First-principles data

Br6 Cs2 Ge1 Hg1 (P4/mmm), (001) plane strained biaxially by -1%
functional: PBEsol
unit cell dimension a: 5.430 Å
lattice constant c: 22.36 Å
ρ$_{calc}$: 5.130 g/cm³
mean nearest-neighbour (NN) spacing: 2.931 Å
d$_{min}$(Hg–first shell): 2.717 Å
longest Hg–X distance (X = first-shell neighbor): 2.972 Å

ordered In$_{0.5}$Ga$_{0.5}$As$_{0.5}$Sb$_{0.5}$ (P3m1), (10$\bar{1}$0) plane strained biaxially by +1.6%
functional: PBE+D3(BJ)
calculated band-gap energy: 0.00 eV

Al1 Fe1 La2 O6 (Fm$\bar{3}$m), at a pressure of 5 GPa
functional: r2SCAN+rVV10
calculated band-gap energy: 1.38 eV

Nb1 Si2 W1 (Immm)
functional: PBEsol
ρ$_{calc}$: 9.333 g/cm³
mean nearest-neighbour (NN) spacing: 2.545 Å
unit cell dimension a: 3.369 Å
b: 4.583 Å
lattice constant c: 7.672 Å
mean distance between the tungsten site and the 12 closest atoms: 2.794 Å

Co2 Fe4 Ni1 Pt1 (Amm2), -2.4% strain applied along the [100] axis
functional: PBEsol
average volume per atom: 11.5 Å^3/atom

Al2 In1 N6 Sc3 (Amm2)
functional: PET-MAD-S 1.6 (machine-learned potential)
lowest optical-branch frequency at the BZ center (negative for an imaginary mode): -228.5 1/cm

ordered W$_{0.5}$Mo$_{0.5}$S$_{0.25}$Se$_{1.75}$ (Cm), (100) plane strained biaxially by -1.5%
functional: GFN1-xTB (tight binding)
average volume per atom: 18.6 Å^3/atom

Al2 Se3 (R3)
functional: HSE03
calculated E$_g$ (direct): 1.940 eV
experiment: Al2 Se3 (wurtzite, P63mc): band gap 3.1 eV (298 K)

B2 CuZr, +1% [110] uniaxial strain, lateral dimensions fixed
functional: PBE+rVV10L
density of states within about 0.2 eV of the Fermi energy: 1.373 states/eV per atom
⟨v$_F$⟩: 2.942 10⁵ m/s

O6 Re1 Se1 (P6/mmm)
functional: LDA
average volume per atom: 14.0 Å^3/atom

Si7C6Ge (R3m), at 2 GPa
functional: r2SCAN+rVV10
dilatation ΔV/V: -2.635 %

Ag
functional: PBEsol
c$_{44}$: 55.38 GPa
experiment: C44 46 GPa (single crystal, 300 K)

B2 NiMn (Pm$\bar{3}$m), [001], [110] shear strain component = +4.5%
functional: LDA
calculated band-gap energy: 0.00 eV
experiment: unstrained NiMn (L1_0, P4/mmm): band gap 0 eV (a metal, no gap)

S2 W1 (P6$_3$/mmc), (0001) plane strained biaxially by +1.6%
functional: GFN1-xTB (tight binding)
average volume per atom: 17.5 Å^3/atom
experiment: unstrained S2 W1 (P63/mmc): volume 17.68 Å³/atom (diffraction)

Ge1 Sb2 Se1 Te3, isolated sheet, both in-plane lattice constants changed by +2.4%
functional: PBEsol
calculated band-gap energy: 0.00 eV

C1 Hf2 N1 (R$\bar{3}$m)
functional: LDA
density of states within about 0.4 eV of the Fermi energy: 0.222 states/eV per atom

In4AlGaSe6, sheet
functional: PBE
remark: doubtful: it includes the strain energy of another functional's geometry
heat of formation: -0.56 eV/atom

Au1 Cl2 Na1 (Amm2), at a pressure of 3 GPa
functional: PBEsol
remark: doubtful
unit cell dimension a: 3.979 Å
longest Na–X distance (X = first-shell neighbor): 3.096 Å

Si
functional: PBEsol
calculated E$_g$ (direct): 2.517 eV
experiment: smallest direct gap 3.48 eV

Cd1 Pb1 Te2 (C2/m), (001) plane strained biaxially by -1.5%
functional: PBEsol
average volume per atom: 29.6 Å^3/atom

Al1 Sc2 (P6$_3$/mmc)
functional: AM05
density of states within about 0.2 eV of the Fermi energy: 1.222 states/eV per atom

Fe2IrNi3B6 (Amm2)
functional: SevenNet-0 (machine-learned potential)
remark: doubtful: it relaxed to a cell whose proportions differ from the given one's by over 8%; without LO-TO splitting
ω$_{max}$(Γ): 796 1/cm

ordered Ge$_{0.5}$Si$_{0.5}$O$_2$ (C2), (001) plane strained biaxially by +1.5%
functional: HSE06@PBE
calculated E$_g$ (direct): 6.069 eV

Mo4 Ni3 Pt1 (P4/mmm)
functional: PET-OMat-S (machine-learned potential)
heat of formation: -0.07 eV/atom